DFT results

Crystal; Space group; Case; Method; Remark; Maximum zone-center phonon frequency (no LO-TO splitting) [cm-1]; observed
NbAl; Cmmm; -; r2SCAN; without LO-TO splitting; 321; -
TaPd3; Pm-3m; lattice parameters set to TaRh3 values; r2SCAN; without LO-TO splitting; 232; -
GaAlAsSb; P3m1; -; PET-MAD-S 1.6 (machine-learned potential); without LO-TO splitting; 325; -
B1 aluminium phosphide; -; -; PBE; without LO-TO splitting; 225; AlP (F-43m): zone-centre TO phonon = 54.3 meV
Al3Ga3WO12; R3; -; PET-OMAD-S (machine-learned potential); without LO-TO splitting; 860; -
HfSiO4 (hafnium orthosilicate); F-43m; ε_biax = -1% in the (001) plane; PBE; without LO-TO splitting; 1063; unstrained HfSiO4 (I41/amd): highest zone-centre phonon = 1018 cm⁻¹ (Raman spectroscopy)
marcasite-type ruthenium diantimonide; Pnnm; -; r2SCAN; without LO-TO splitting; 244; -
TaNbN2; Pmm2; -; PET-OMat-S (machine-learned potential); without LO-TO splitting; 569; -
In2PtBi2; C2/c; -; PET-OMat-S (machine-learned potential); without LO-TO splitting; 128; -
CoIrGeSi; Pmn2_1; -; MACE-MPA-0 (machine-learned potential); without LO-TO splitting; 432; -
K4SnS4; P-43m; -; PBEsol; without LO-TO splitting; 329; -
KScSn2O6; P4/mmm; -; MACE-MPA-0+D3(BJ) (machine-learned potential); without LO-TO splitting; 809; -
ZnGeN2 (zinc germanium nitride); R-3m; -; PBE+D3(BJ); without LO-TO splitting; 623; ZnGeN2 (Pna21): highest zone-centre phonon = 785.9 cm⁻¹ (single crystal, polarized micro-Raman)
InSbSe3; R3m; ε_biax = +0.75% in the (0001) plane; MACE-MPA-0+D3(BJ) (machine-learned potential); without LO-TO splitting; 213; -
MgHfO3 (magnesium hafnate); Cmce; -; SevenNet-0 (machine-learned potential); without LO-TO splitting; 683; -
Cd2HgS2Se; Imm2; -; PET-MAD-S 1.6 (machine-learned potential); without LO-TO splitting; 274; -